crystal; space group; system; theory; remark; result; observed
rhombohedral InBSb2; R3m, #160; under an applied pressure of 3 GPa; r2SCAN+D4; -; "density of states N(E) averaged over approximately E_F ± 0.2 eV 0.178 states/eV per atom; average Fermi velocity 4.403 10⁵ m/s"; -
cubic silver aluminum sulfide (AgAl5S8); F-43m, #216; -; RPBE; -; formation energy per atom -1.00 eV per atom; -
rhombohedral ordered Cd0.5Zn0.5HfO3; R3, #146; -; WC; -; average electron effective mass 0.40 m0; -
cubic YAl2 (yttrium dialuminide); Fd-3m, #227; -; DFT-PBE; -; "density of states N(E) averaged over approximately E_F ± 0.2 eV 0.591 states/eV per atom; Voigt–Reuss–Hill shear modulus 59.77 GPa; E_VRH 143.6 GPa; second-order elastic constant C11 172.6 GPa; second-order elastic constant C12 33.64 GPa; second-order elastic constant C44 54.04 GPa"; C11 171 GPa
wurtzite zinc(II) selenide; P6_3mc, #186; (0001)-plane biaxial strain: -1.5%; WC; -; calculated direct band gap 1.051 eV; unstrained ZnSe (P63mc): band gap 2.79 eV (single crystal, 295 K, photoconductivity maximum)
Pb2ZrSiO6; P4mm; -; DFT-PBEsol; -; "volumetric mass density 8.461 g/cc; avg. NN distance r_NN 2.024 Å; unit-cell edge length a 3.995 Å; lattice parameter c 7.743 Å; mean Si-site bond distance (CN = 6) 1.899 Å"; -
monoclinic zirconium molybdenum selenide (ZrMoSe4); P2/m, #10; -; DFT (LDA); doubtful: it includes the strain energy of another functional's geometry; formation energy per atom -0.81 eV per atom; -
monoclinic Al2B3N4P; Cm, #8; under an applied pressure of 6 GPa; rev-vdW-DF2; -; "maximum first-shell bond length around boron 1.404 Å; volume change -7.464 %"; -
tetragonal barium aluminum zirconium oxide (BaAl2ZrO6); P4/mmm, #123; -; DFT-PBEsol; -; "volumetric mass density 6.050 g/cc; avg. NN distance r_NN 1.995 Å; unit-cell edge length a 3.735 Å; lattice parameter c 7.448 Å; mean Zr-site bond distance (CN = 12) 2.513 Å"; -
Ba2TiTaO6; P4/mmm; +1.6% uniaxial strain along [001]; DFT-PBEsol; -; "density of states N(E) averaged over approximately E_F ± 0.2 eV 0.222 states/eV per atom; total energy per atom referenced to zero strain 2.556 meV per atom; uniaxial stress σ (positive in tension) 4.055 GPa"; -
rhombohedral Ti4C3N; R-3m, #166; (0001)-plane biaxial strain: -1%; DFT-PBE; -; cell volume per atom 9.9 Å^3/atom; -
monoclinic ordered PtS0.5Se1.5; Cm, #8; -; DFT-PBE; -; density of states N(E) averaged over approximately E_F ± 0.2 eV 0.188 states/eV per atom; -
3R-MoSSe; R3m, #160; [11-20] axis strained uniaxially by +2%; GFN1-xTB (tight binding); -; cell volume per atom 18.9 Å^3/atom; -
monoclinic ordered Ta0.5Nb0.5N; C2/m, #12; -; DFT-PBE; -; density of states N(E) averaged over approximately E_F ± 0.2 eV 0.362 states/eV per atom; -
orthorhombic GaV9GeSi; Pmm2, #25; -; DFT-PBE; -; magnetic moment per atom 0.10 Bohr magnetons per atom; -
tetragonal intermetallic IrAgNiAl9; P4mm, #99; -; MACE-MPA-0 (machine-learned potential); without LO-TO splitting; maximum zone-center phonon frequency (no LO-TO splitting) 338 cm^-1; -